Simulation summary

compound, symmetry, system, functional, remark, computed electronic band gap [eV], experimental value
CoC2N2S2, C2/m, under an applied pressure of 1.5 GPa, PBE0, "doubtful: the run may have ended in a false, metastable or unconverged electronic or spin state", 2.27, "CoC2N2S2 (C2/m) at ambient pressure: band gap = 3.2 eV (powder, diffuse reflectance)"
Sc2CoIn, P4/mmm, "(100) biaxial strain, ε∥ = -1.5%, ε⊥ = 0", DFT-HSE06, -, 0.00, -
KAgCl2, C2/m, -, DD-PBE0, -, 7.33, -
TaVNbRu, P4mm, -, HSEsol, -, 0.00, -
Te2Se, P63mc, uniaxial strain ε = +2% along [1-100], r2SCAN+D3(BJ), -, 0.50, -
LuZnGa3, I4mm, -, DFT-HSE06, -, 0.00, -
MgNiCuZn, F-43m, under an applied pressure of 5 GPa, DFT-HSE06, -, 0.00, -
TiAu4Al, Cmmm, -, DFT-HSE06, -, 0.00, -
Ti6HfNb2In3, Cmmm, -, TASK, -, 0.00, -
LaCo2Ge2, I4/mmm, -, SOGGA, -, 0.00, -
Al2SbAs, P-4m2, 2/2 SL, DFT (LDA), -, 1.21, -
InBi, P4/nmm, -, HSE12s, -, 0.00, -
Mg2Cd3S4Se, R3m, +1.5% (10-10) biaxial strain, DSH, -, 2.58, -
Ba2Sn3O8, C2/m, +1.5% (001) biaxial strain, vdW-DF3-opt1, -, 2.10, -
2H-AgAlO2, -, uniaxial strain ε = +1.5% along [1-100], DFT-r2SCAN, -, 1.90, "unstrained AgAlO2 (orthorhombic β, Pna21): band gap = 2.95 eV"
LaCu2Al, P63/mmc, -, MS0, -, 0.00, -
TaNbBi2, Pmm2, -1% (010) biaxial strain, MS2, -, 0.00, -
ScInAl2N4, R-3m, under an applied pressure of 10 GPa, DFT-HSE06, -, 2.69, -
MgTi2O4, Fd-3m, "(110) biaxial strain, ε∥ = +3%, ε⊥ = 0", DFT-r2SCAN, -, 0.00, -
Pb3SnS4, Amm2, -, DFT-r2SCAN, -, 1.06, -
CdAlSbSe, R3m, -, DFT-HSE06, -, 1.23, -
LuScTi4Co6, I4/mmm, under an applied pressure of 5 GPa, rVV10, -, 0.00, -
HgInGaTe4, I-4, -, DFT-PBEsol, -, 0.62, -
SrPtAs, P63/mmc, -, HSE12s, -, 0.00, "band gap = 0 eV (a metal, no gap)"